cubic RbKRhF₆ (space group F4̄3m, #216) / SevenNet-l3i5 (machine-learned potential) / volume: 18.1 Å³ per atom
Ba2SnTiO6 (space group P4/mmm), at 3 GPa / PBEsol+U / volume: 13.3 Å³ per atom
hexagonal ZrN (space group P6₃/mmc, #194), -0.5% biaxial strain in the (0001) plane / r2SCAN / density of states within about 0.2 eV of the Fermi level: 0.268 states/eV per atom
stannite Cu₂MnSnS₄, +1.5% uniaxial strain along [100] / PBE / lattice constant c: 10.85 Å / density: 4.281 g/cm³ / mean distance to the nearest neighbour: 2.353 Å / shortest distance from Sn to its first shell of neighbours: 2.482 Å / longest distance from Sn to its first shell of neighbours: 2.482 Å [observed: unstrained Cu2MnSnS4 (tetragonal, I-42m): c = 10.818 Å, density = 4.38 g/cm³]
AlSe (space group C2/m) / rev-vdW-DF2 / hole mass (harmonic mean over directions): 0.408 m_e
trigonal Si₆C₅Ge (space group P3m1, #156) / r²SCAN+rVV10 (remark: doubtful: it includes the strain energy of another functional's geometry) / formation energy: -0.10 eV per atom
Ba2TiNbO6 (space group P4/mmm) / LAK (remark: doubtful: it includes the strain energy of another functional's geometry) / formation energy: -3.30 eV per atom
trigonal ZrTa₂N₃ (space group P3̄m1, #164) / PET-OMAD-S (machine-learned potential) / volume: 10.9 Å³ per atom
cubic ordered Ge₀.₅Si₀.₅O₂ (space group F4̄3m, #216) / PBE / mean electron effective mass: 0.48 electron masses
rhombohedral ordered Cd₀.₄Zn₀.₆S₀.₆Se₀.₄ (space group R3m, #160), +3% uniaxial strain along [0001] / LDA / volume: 22.5 Å³ per atom
monoclinic ordered Hf₀.₅Ti₀.₅TaN₂ (space group P2/m, #10) / SCAN (remark: doubtful: it includes the strain energy of another functional's geometry) / formation energy: -1.47 eV per atom
rhombohedral TlGaPAs (space group R3m, #160) / LDA / formation energy: -0.01 eV per atom
Te (space group Cmmm) / PBE+D3(BJ) / density: 6.782 g/cm³ / mean distance to the nearest neighbour: 3.142 Å / lattice constant a: 4.318 Å / lattice constant b: 4.605 Å / lattice constant c: 3.142 Å / shortest distance from Te to another atom: 3.142 Å [observed: Te (hexagonal-rhombohedral, metallic, P3121): density = 6.24 g/cm³]
orthorhombic tridymite (SiO₂) (space group C222₁, #20), +1.5% uniaxial strain along [010] / revPBE / mean electron effective mass: 0.56 electron masses [observed: SiO2 (amorphous): electron mass = 0.5 m_e (film, tunnelling effective mass, thermally grown thin oxide, Fowler-Nordheim tunnelling)]
monoclinic AlB₇N₈ (space group Cm, #8) / mBJ / mean electron effective mass: 1.66 electron masses
hexagonal Ga₂Sn (space group P6₃/mmc, #194) / PBEsol / Drude plasma energy (mean over directions): 9.202 eV / Drude plasma energy (along c): 9.655 eV / resistivity times mean free path, ρλ (mean over directions): 7.653 10⁻¹⁶ Ω m² / resistivity times mean free path, ρλ (in the basal plane): 8.057 10⁻¹⁶ Ω m² / resistivity times mean free path, ρλ (along c): 6.954 10⁻¹⁶ Ω m²
Mn2Ir5CuSi2 (space group Pbam) / PBE / largest spin moment on one atom: 3.710 μB
ordered W₀.₅Mo₀.₅O₃, two-dimensional crystal, +2.4% biaxial strain in its plane / PET-OMAD-S (machine-learned potential) / energy relative to the unstrained cell: 18.33 meV/atom / mean in-plane stress, positive in tension: 6.767 N/m
ordered HfS₀.₅Se₁.₅, two-dimensional crystal / HSE06@PBE / ionization potential: 5.98 eV
rhombohedral Hf₂CN (space group R3̄m, #166) / PBEsol / density of states within about 0.2 eV of the Fermi level: 0.223 states/eV per atom / mean Fermi velocity: 9.038 10⁵ m/s
orthorhombic TaNbO₅ (space group Pmc2₁, #26), +1.2% biaxial strain in the (010) plane / PBEsol / strain normal to the (010) plane: 0.168 %
rhombohedral Mg₂Zn₅STe₆ (space group R3m, #160) / SevenNet-0+D3(BJ) (machine-learned potential) / elastic constant C44: 11.26 GPa
hexagonal Ti₄CdAlC₂ (space group P6̄m2, #187), +1.6% biaxial strain in the (10-10) plane / PBEsol / volume: 14.4 Å³ per atom
C54-TiSi₂, at 8 GPa / PBEsol / density of states within about 0.2 eV of the Fermi level: 0.351 states/eV per atom
GaAlN2 (space group Pmc21) / PBEsol / lowest optical phonon at the zone centre (negative if imaginary): 140.1 cm⁻¹ / mean electronic relative permittivity: 5.163 / long-wavelength refractive index (mean over directions): 2.272 [observed: Al0.5Ga0.5N (alloy, P63mc): electronic permittivity = 4.4 (film, in the basal plane, infrared ellipsometry)]
B2 RuAl (space group Pm3̄m, #221), -1.6% uniaxial strain along [001] / PBE / computed band gap: 0.00 eV [observed: unstrained RuAl (Pm-3m): band gap = 0 eV (metallic, no gap)]
tetragonal ScAsO₄ (space group I4̄, #82) / r2SCAN / formation energy: -2.33 eV per atom
Pb2SbVO6 (space group Pmm2) / MACE-MPA-0 (machine-learned potential) / bulk modulus: 52 GPa
tetragonal ordered Ca₀.₅Sr₀.₅NbO₃ (space group P4/mmm, #123) / LAK (remark: doubtful: it includes the strain energy of another functional's geometry) / formation energy: -2.95 eV per atom
trigonal GaB₅N₃Sb₃ (space group P3m1, #156), at 4.5 GPa / optB88-vdW / density of states within about 0.4 eV of the Fermi level: 0.222 states/eV per atom
M′-NdTaO₄, -2% biaxial strain in the (010) plane / PET-OMat-S (machine-learned potential) / energy relative to the unstrained cell: 10.38 meV/atom / mean in-plane stress, positive in tension: -6.271 GPa
TaBGe2 (space group P3m1) / SCAN / volume: 16.7 Å³ per atom